Computed values

PBEsol predicts that LiBSiO4 (I-4) (at 15 GPa) has a (V − V0)/V0 of -11.31 %.
PBE predicts that AlB2-type yttrium diboride ((0001) in-plane biaxial strain of -2.4%) has a cell volume per atom of 11.6 Å3/atom. Experimentally, unstrained YB2 (P6/mmm) has a volume of 12.12 Å³/atom (diffraction).
PBEsol predicts that CuAu-ordered Ga0.5Al0.5As (No. 115) (uniaxial strain ∥ [001]: -0.8%) has a polycrystalline longitudinal sound velocity of 5.299 km s⁻¹, a vt (polycrystal) of 3.026 km s⁻¹ and a ΘD (elastic) of 353.5 K.
PBEsol predicts that B1 magnesium sulphide (under 10 GPa) has a calculated direct band gap of 4.578 eV.
rigid-ion Morse (force field) gives MgZn2O3 (I4/mmm) (-0.75% uniaxial strain along [001]) a cell volume per atom of 9.2 Å3/atom.
GW (G₀W₀@PBE) gives gallium(III) phosphide ((001) in-plane biaxial strain of -1.2%) a calculated Eg of 1.94 eV. In experiments on unstrained GaP (F-43m), the band gap is 2.26 eV (approximate).
PBEsol gives HfIr3 (Pm-3m) a lattice parameter a of 3.921 Å, a ρ of 20.80 g/cc and a mean nearest-neighbour distance of 2.772 Å. Experimentally, it has a = 3.926 Å (diffraction).
PBEsol predicts that niobium monoxide (No. 221) (under 1.5 GPa) has an electronic density of states near the Fermi level (within about 0.2 eV) of 0.367 states/eV per atom, a Voigt–Reuss–Hill shear modulus of 158.6 GPa, a Young's modulus E in the Hill approximation of 398.4 GPa, a C11 of 591.5 GPa, a C12 of 113.2 GPa and a C44 of 119.7 GPa.